Simulation summary

When the (100) surface of ordoñezite (ZnSb2O6) (slab thickness = 7.0 Å) is calculated with rev-vdW-DF2, the ionization potential is 8.43 eV.
When the (001) surface of KSbS2 (C2/c) (5.8 Å film) is calculated with LAK, the ionization potential is 5.00 eV.
We ran PBE0@PBE on the B1 RbBr (110) surface (slab thickness = 12.4 Å) and found that its ionization potential is 6.71 eV.
We ran LDA on the ordered In0.5Ga0.5P (100) surface (Pmn2_1, No. 31) (slab thickness = 6.1 Å) and found that its ionization potential is 5.67 eV.
When the ordered AlP0.2As0.6Sb0.2 (11-20) surface (R3m, No. 160) (slab thickness = 4.0 Å) is calculated with HSE, the ionization potential is 6.10 eV.
When a sheet of ZrSnN2Cl2 (C2/m) (1 layer) is calculated with optB88-vdW, the ionization potential is 7.33 eV.
We ran WC on the (11-20) surface of Li3AgPCl (R3m) (10.6 Å film) and found that its ionization potential is 4.40 eV.
We ran GGA-PBE on the rock-salt AgCl (001) surface (Fm-3m, No. 225) (slab thickness = 10.9 Å) and found that its ionization potential is 5.56 eV. Measurements on AgCl (Fm-3m) find an ionisation energy of 6 eV (photoemission threshold).
When the ordered Cd0.5Zn0.5Te (11-20) surface (R3m, No. 160) (slab thickness = 6.6 Å) is calculated with GGA-PBE, the ionization potential is 5.13 eV.
When the wurtzite CuCl (11-20) surface (slab thickness = 3.8 Å) is calculated with PW91, the ionization potential is 4.93 eV.
When the SnGe2Se2Te (11-20) surface (P3m1, No. 156) (slab thickness = 6.2 Å) is calculated with r²SCAN, the ionization potential is 5.01 eV.
We ran GGA-PBEsol on a thin (100)-oriented layer of SiO2 (about 8 Å thick, with sulfur in place of the outermost oxygen) and found that its ionization potential is 4.18 eV.
We ran r2SCAN+rVV10 on a nanosheet of GeBi2Te4 (R3m, No. 160) (2-layer stack) (remark: doubtful) and found that its ionization potential is 5.45 eV.
We ran GGA-PBE on the ordered Al0.5Ga0.5N (100) surface (P-4m2, No. 115) (slab thickness = 11.0 Å) and found that its ionization potential is 5.55 eV.
We ran SCAN on the (100) surface of BaH2 (Pnma) (13.3 Å film) and found that its ionization potential is 4.98 eV.
When the ordered Ge0.5Sn0.5O2 (010) surface (Cmmm, No. 65) (slab thickness = 13.3 Å) is calculated with GGA-PBE, the ionization potential is 7.43 eV.
We ran PBE+D4 on the (0001) surface of alpha-Ga2O3 (R-3c) (13.4 Å film) and found that its ionization potential is 6.88 eV.
We ran PBE+D3(BJ) on the Sr2AgAuBi2 (11-20) surface (P-6m2, No. 187) (slab thickness = 4.9 Å) and found that its ionization potential is 3.83 eV.
We ran HSE on the rutile GeO2 (100) surface (slab thickness = 8.9 Å) and found that its ionization potential is 9.80 eV.
We ran rev-vdW-DF2 on a sheet of Cu2WS2Se2 (Fmm2) (2 layers) (remark: doubtful) and found that its ionization potential is 5.72 eV.
We ran SCAN on the GaAs (110) surface (slab thickness = 12.1 Å) and found that its ionization potential is 5.13 eV. Experimentally, it has an ionisation energy of 5.47 eV ((110) face).
We ran GGA-PBEsol on the In2NP (100) surface (Pmn2_1, No. 31) (slab thickness = 5.7 Å) and found that its ionization potential is 5.13 eV.
We ran vdW-DF-C09 on the SrZnO2 (001) surface (Pnma, No. 62) (slab thickness = 11.3 Å) and found that its ionization potential is 5.08 eV.
We ran r2SCAN+rVV10 on the HCdOCl (11-20) surface (P6_3mc, No. 186) (slab thickness = 5.5 Å) and found that its ionization potential is 7.62 eV.